First-principles data

trigonal MgBe2Zn3Te6 (space group P3m1, trigonal)
functional: PBEsol+D3(BJ)
mean electron effective mass: 0.13 m_e

monoclinic TiCoNi4Al8 (space group P2/m, monoclinic)
functional: r2SCAN
mean distance from the Ti site to its 14 nearest neighbours: 2.708 Å

cubic PbSe (space group Pm-3m, cubic), pressurized to 2 GPa
functional: LDA
volume: 23.9 Å³/atom
lab value: PbSe (Fm-3m) at ambient pressure: volume 28.71 Å³/atom (diffraction)

triclinic LiHg2TlTe4 (space group P1, triclinic)
functional: AK13
calculated band gap: 0.57 eV